With PBE0@PBE, we obtain for CsAu intermetallic (Pm3̄m) a calculated E_g^dir of 2.194 eV.

Calculations on the bismuth fluoride BiF₃ (P6₃/mmc) (at 10 GPa) with r2SCANh yield a calculated band gap of 7.0 eV.

With r2SCAN+rVV10, we obtain for the platinum cobalt silicide Pt₂Co₃Si₄ (P3m1) an average DOS within approximately ±0.2 eV of the Fermi level of 0.545 states/eV per atom.

With WC, we obtain for Li₃SbTe₄ (Cmmm) a calculated band gap of 0.0 eV.

With rVV10, we obtain for C₈H₁₈As₂O₄ (C2/m) a ΔH_f of -0.4 eV atom⁻¹.

Calculations on C₆H₈As₂ (P2₁/c) (at 4 GPa) with r2SCAN+D3(BJ) yield an average electron effective mass of 0.41 m_0.

Calculations on SbCl5 (P21/c) with DFT (LDA) yield a direction-averaged hole mass m_h (harmonic mean) of 2.336 m_0.

With GW (G₀W₀@PBEsol), we obtain for rhombohedral S (R3̄) (-0.75% biaxial strain in the (11-20) plane) a calculated E_g^dir of 3.877 eV and a median energy of optical transitions of 7.865 eV.

Calculations on the lithium titanium selenide LiTiSe₂ (R3̄m) with hybrid DFT (HSE06) yield a total magnetic moment per atom of 0.2 μ_B/atom.

With DFT (PBEsol), we obtain for the gallium aluminum arsenide Ga₂AlAs₃ (I4̄m2) a mean atomic volume of 23 A^3/atom.

With DFT (r2SCAN), we obtain for the iron nickel sulfide FeNi₂S₄ (C2/m) (remark: doubtful: it relaxed to a cell whose proportions differ from the given one's by over 8%) a mean atomic volume of 15 A^3/atom. In the lab, FeNi2S4 (Fd-3m) shows a volume of 15.14 Å³/atom (diffraction).

Calculations on A7 P (R3̄m) (-2% biaxial strain in the (0001) plane) with r2SCAN+D3(BJ) yield an a of 3.371 angstrom, a c-axis length of 9.179 angstrom, a theoretical density of 3.417 g/cm3, a mean NN distance of 2.265 angstrom, a smallest first-neighbour distance of phosphorus of 2.265 angstrom and a longest P–X distance (X = first-shell neighbor) of 2.265 angstrom. In the lab, unstrained P (P4 molecular solid) shows a density of 1.82 g/cm³ (298 K).

With GAM, we obtain for InSn3 (I-42d) a ΔH_f of 0.2 eV atom⁻¹.

Calculations on Ba₂CdGa₇ intermetallic (P4̄m2) with PET-OMat-S (machine-learned potential) yield a modulus of rigidity (Hill average) of 26.01 GPa, a Hill-averaged Young's modulus of 64.93 GPa, an elastic stiffness c11 of 70.70 GPa, an elastic stiffness c12 of 24.89 GPa, an elastic stiffness c13 of 30.30 GPa and an elastic stiffness c33 of 74.92 GPa.

With vdW-DF-cx, we obtain for Zr4TaN4 (I4/m) (+1% biaxial strain in the (001) plane) a calculated band gap of 0.0 eV.

Calculations on the chromium titanium tungsten nitride Cr₂TiW₂N₅ (P3m1) (+2% biaxial strain in the (0001) plane) with PET-OMat-S (machine-learned potential) yield a strain energy of 13.37 meV/atom and an avg. in-plane stress (+ = tension) of 10.85 GPa.

With HSE06+D3(BJ), we obtain for ordered NbSe₀.₇₅S₁.₂₅ (Cm) (Cm order with 58% unlike pairs) (remark: doubtful: it includes the strain energy of another functional's geometry) a ΔH_f of -1.1 eV atom⁻¹.

With WC, we obtain for Sc₄BAs₂ (I4/mmm) an average DOS within approximately ±0.2 eV of the Fermi level of 0.624 states/eV per atom.

With DFT (LDA), we obtain for C₁₂H₁₂Cl₄AgN₂ (P1̄) (remark: doubtful: a missing or small moment may come from starting with too little spin, or none) a calculated band gap of 0.0 eV.

With DFT (r2SCAN), we obtain for CdZn2Se2Te (P3m1) a calculated band gap of 0.3 eV.

Calculations on the lanthanum gadolinium oxide LaGdO₃ (P2/c) with DFT (PBEsol) yield a ΔH_f of -3.5 eV atom⁻¹.

Calculations on Ge₃AsO₄F₃ (R3) (at 4 GPa) with DFT (r2SCAN) yield a direction-averaged hole mass m_h (harmonic mean) of 3.137 m_0.

With evGW0@r2SCAN, we obtain for the sodium indium tin telluride NaInSnTe₄ (I4̄) a calculated band gap of 2.5 eV.

With rev-vdW-DF2, we obtain for the tin zirconium selenide SnZrSe₄ (C2/m) an average DOS within approximately ±0.2 eV of the Fermi level of 0.340 states/eV per atom.